hcp rhenium [P6<sub>3</sub>/mmc, no. 194], +2.4% biaxial strain parallel to (0001), zero out-of-plane strain by revPBE -> electronic density of states near the Fermi level (within about 0.2 eV) 0.888 states/eV per atom
AlB2-type vanadium diboride by PW91 -> electronic density of states near the Fermi level (within about 0.2 eV) 0.396 states/eV per atom, mean magnitude of the group velocity on the Fermi surface 5.000 10⁵ m/s
rocksalt hafnium carbide, +3% axial strain in the [001] direction by DFT-PBE -> electronic density of states near the Fermi level (within about 0.2 eV) 0.143 states/eV per atom, unscreened plasma energy averaged over polarisation directions 3.534 eV, Drude plasma frequency for light polarized in the basal plane 3.520 eV, unscreened plasma frequency along c 3.560 eV, orientation-averaged ρλ product 27.87 10⁻¹⁶ Ω m², ρλ perpendicular to the c-axis 28.48 10⁻¹⁶ Ω m²
ZrW<sub>2</sub> [Fd-3m, no. 227] by DFT-r2SCAN -> electronic density of states near the Fermi level (within about 0.2 eV) 0.400 states/eV per atom
L21 NbRu<sub>2</sub>Al by DFT-PBEsol -> electronic density of states near the Fermi level (within about 0.2 eV) 0.081 states/eV per atom, Voigt–Reuss–Hill shear modulus 126.2 GPa, Young's modulus (Voigt–Reuss–Hill average) 324.2 GPa, elastic tensor component C<sub>11</sub> 432.7 GPa, elastic tensor component C<sub>12</sub> 160.4 GPa, elastic tensor component C<sub>44</sub> 119.9 GPa
CsCl-type IrAl, pressure: 10 GPa by DFT (LDA) (remark: doubtful) -> electronic density of states near the Fermi level (within about 0.2 eV) 0.247 states/eV per atom
PtRhCu2 [I-4m2], on the lattice of PtAgCu2 by DFT (LDA) -> electronic density of states near the Fermi level (within about 0.2 eV) 1.444 states/eV per atom, mean magnitude of the group velocity on the Fermi surface 1.732 10⁵ m/s, maximum spin magnetic moment on a single atom 0.000 μB
NiSn<sub>2</sub> [P-3m1, no. 164] by DFT (LDA) -> electronic density of states near the Fermi level (within about 0.2 eV) 0.420 states/eV per atom, mean magnitude of the group velocity on the Fermi surface 8.962 10⁵ m/s
cubic zirconium carbide, +3% axial strain in the [110] direction by DFT-r2SCAN -> electronic density of states near the Fermi level (within about 0.2 eV) 0.134 states/eV per atom, unscreened plasma energy averaged over polarisation directions 3.300 eV, orientation-averaged ρλ product 30.44 10⁻¹⁶ Ω m², strain-induced change in total energy 14.24 meV per atom, tension-positive uniaxial stress 11.53 GPa
body-centered tetragonal indium, +2.4% uniaxial deformation along [100], cell otherwise fixed by PBE+D3 -> electronic density of states near the Fermi level (within about 0.2 eV) 0.462 states/eV per atom, mean magnitude of the group velocity on the Fermi surface 14.38 10⁵ m/s, unscreened plasma energy averaged over polarisation directions 10.20 eV, orientation-averaged ρλ product 7.319 10⁻¹⁶ Ω m², tension-positive uniaxial stress 0.984 GPa; vs observed: unstrained In (I4/mmm): plasma energy = 10.9 eV (unrestricted Drude plus two-Lorentz fit)
yttrium dialuminide [Fd-3m, no. 227] by DFT (LDA) -> electronic density of states near the Fermi level (within about 0.2 eV) 0.603 states/eV per atom
tetragonal CsO2 [I4/mmm] by DFT-PBE -> electronic density of states near the Fermi level (within about 0.2 eV) 2.171 states/eV per atom, mean magnitude of the group velocity on the Fermi surface 0.910 10⁵ m/s